Computed values

| compound | space group | system | experiment | theory | remark | result |
|---|---|---|---|---|---|---|
| WNb | Pm-3m | at 4 GPa | - | PET-OMat-S (machine-learned potential) | - | G_VRH 60.88 GPa; polycrystalline Young's modulus (Hill) 168.6 GPa; C11 358.2 GPa; C12 187.4 GPa; C44 48.40 GPa; polycrystalline Poisson's ratio ν (Hill average) 0.385 |
| wurtzite InP | - | -1% uniaxial strain along [0001] | unstrained InP (F-43m): volume = 25.03 Å³/atom (diffraction) | r²SCAN+D4 | - | cell volume per atom 25.4 A^3/atom |
| Fe₂Co₅Pt₃ | P3m1, trigonal | - | - | EAM (force field) | - | compression modulus 190 GPa |
| PbZrO₃ | Pm3̄m, cubic | at 5 GPa | PbZrO3 (orthorhombic (I), Pbam) at ambient pressure: bulk modulus = 154 GPa (K0' fixed at 4, Birch-Murnaghan fit, X-ray diffraction) | PBEsol | - | compression modulus 191 GPa |
| TaCo₃ | R3̄m, rhombohedral | +4.5% uniaxial strain along [0001] | unstrained TaCo3 (R-3m): volume = 12.21 Å³/atom (diffraction) | PBEsol | - | cell volume per atom 11.8 A^3/atom |
| zincblende GaAs | - | - | volume = 22.59 Å³/atom (diffraction) | GFN1-xTB (tight binding) | - | cell volume per atom 24.1 A^3/atom |
| Sb₅Sn | R32, rhombohedral | - | - | PBEsol | - | theoretical density 7.595 g/cm³; average distance from each atom to its closest neighbor 3.182 Å; lattice constant a 5.832 Å; c 16.20 Å; mean bond length between the Sb site and its 12 nearest neighbours 3.352 Å |
| NiPb₂ | Pnnm, orthorhombic | - | - | revPBE | - | cell volume per atom 24.9 A^3/atom |
| SbVTe₄ | P6̄m2, hexagonal | - | - | LDA | - | electronic DOS in a window of about ±0.2 eV centered on the Fermi energy 0.675 states/eV per atom; spin polarization ratio near the Fermi energy -20.48 %; highest spin magnetic moment among all atomic sites 0.610 Bohr magnetons |
| B-Nb2O5 | C2/c | - | a = 12.73 Å (crystal structure determination, on the paper's own axes), density = 5.29 g/cm³ (B, X-ray) | PBE | - | lattice constant a 12.88 Å; b 4.941 Å; c 5.636 Å; theoretical density 5.067 g/cm³; average distance from each atom to its closest neighbor 1.864 Å; β angle of the conventional unit cell 103.7 deg |
| Ba₂Co₄Ge₅ | Cmcm, orthorhombic | - | - | PBE | - | cell volume per atom 18.4 A^3/atom |
| NbWSe3Te | P3m1 | - | - | vdW-DF | - | E_form -0.48 eV atom⁻¹ |
| CoNi2Si6 | P-3m1 | -3% biaxial strain in the (0001) plane | - | PBEsol | - | cell volume per atom 12.2 A^3/atom |
| W10GeSi5 | Fmm2 | - | - | PET-MAD-S 1.6 (machine-learned potential) | - | minimum optical phonon frequency ω_min at the Γ point (imaginary modes negative) 96.50 1/cm |
| LaAgO3 | Pm-3m | - | - | PBEsol | - | theoretical energy band gap 0.00 eV |
| Ta₆AuAg | Pm3̄, cubic | - | - | PBEsol | - | electronic DOS in a window of about ±0.2 eV centered on the Fermi energy 1.386 states/eV per atom |
| B27 FeB | - | spins alternating (010) planes | FeB (FeB type, Pnma): saturation moment per atom = 0.56 μB (bulk magnetic measurements) | LDA | - | magnetization M 0.00 μ_B/atom |
| Ga₄P₂AsSb | P4̄2m, tetragonal | - | - | r2SCAN | - | cell volume per atom 22.9 A^3/atom |
| CaFeOS | Cmcm, orthorhombic | - | - | PBE | - | electronic DOS in a window of about ±0.2 eV centered on the Fermi energy 0.603 states/eV per atom |
| rhombohedral GeTe | - | +1.5% biaxial strain in the (0001) plane | - | PBEsol | - | relative change in the (0001) interplanar spacing -1.363 % |
| HgZn3S2Te2 | P3m1 | - | - | PBEsol | - | lattice constant a 4.094 Å; c 13.74 Å; theoretical density 5.964 g/cm³; average distance from each atom to its closest neighbor 2.458 Å; minimum first-shell distance around Hg 2.497 Å; d_max from Hg to its first coordination shell 2.748 Å |
| C15 LaNi₂ | Fd3̄m, cubic | +1.5% biaxial strain in the (111) plane, other dimensions held | - | PBE | - | average distance from each atom to its closest neighbor 2.767 Å; minimum first-shell distance around La 3.059 Å; d_max from La to its first coordination shell 3.229 Å |
| Cu₃Co₂Ni | P3̄m1, trigonal | - | - | optB86b-vdW | doubtful: it includes the strain energy of another functional's geometry | E_form 0.22 eV atom⁻¹ |
| CuAu-ordered Ga₂SbAs | P4̄m2, tetragonal | - | - | LDA | - | C44 46.21 GPa; polycrystalline Poisson's ratio ν (Hill average) 0.261; Vickers hardness HV from an empirical formula 5.536 GPa; longitudinal wave velocity of the polycrystalline aggregate 4.501 km s⁻¹; speed of sound (shear waves, polycrystal) 2.559 km s⁻¹; Debye temperature from elastic constants 289.9 K |
| Sb₂Fe₂P₃Cl₃ | Pmm2, orthorhombic | - | - | SevenNet-l3i5 (machine-learned potential) | doubtful: it relaxed to a cell whose proportions differ from the given one's by over 8% | minimum optical phonon frequency ω_min at the Γ point (imaginary modes negative) -83.61 1/cm |
| NaSH | P2₁/m, monoclinic | - | NaSH (R-3m): formation enthalpy = -237.23 kJ/mol (298 K) | PET-OMAD-S+D3(BJ) (machine-learned potential) | - | E_form -0.80 eV atom⁻¹ |
| ScCr₂ | P6₃/mmc, hexagonal | - | - | r2SCAN | - | cell volume per atom 14.7 A^3/atom |
| rhombohedral Al₄C₃ | - | +2% uniaxial strain along [0001] | unstrained Al4C3 (R-3m): volume = 11.42 Å³/atom (diffraction) | PBEsol | - | cell volume per atom 11.7 A^3/atom |
| TaNb₂B₂ | P4/mbm, tetragonal | +3% biaxial strain in the (001) plane | - | LDA | - | electronic DOS in a window of about ±0.2 eV centered on the Fermi energy 0.323 states/eV per atom |
| VFe₂Sn | I4/mmm, tetragonal | +1.5% biaxial strain in the (100) plane, other dimensions held | - | SevenNet-l3i5 (machine-learned potential) | doubtful | ΔE vs. the undeformed cell 6.313 meV atom⁻¹; mean in-plane normal stress in the tension-positive convention 4.898 GPa |
| MgHfSi2O7 | C2 | +1.2% biaxial strain in the (010) plane | - | HSE06@PBE | - | theoretical lowest direct bandgap 6.661 eV |
| alpha-CsPbI₃ | Pm3̄m, cubic | at 2 GPa | - | r2SCAN | - | theoretical lowest direct bandgap 1.439 eV |